First-principles data

[r²SCAN] Hf2O [Pnnm]: ΔHf = -1.9 eV atom⁻¹
[r²SCAN] P2O5 [P41212]: net spin moment = 0.0 μB per atom
[r²SCAN] BaFe2OS2 [Pmmn]: largest atomic magnetic moment = 2.94 Bohr magnetons, saturation magnetic polarisation Js = 0.00 T, energy of the lowest non-ferromagnetic order relative to the ferromagnetic state = -96 meV per magnetic atom; vs experiment: ordered moment = 3.17 μB (for Fe, 1.8 K, neutron powder diffraction)
[r²SCAN] KB6 [Pm-3m]: theoretical electronic band gap = 0.0 eV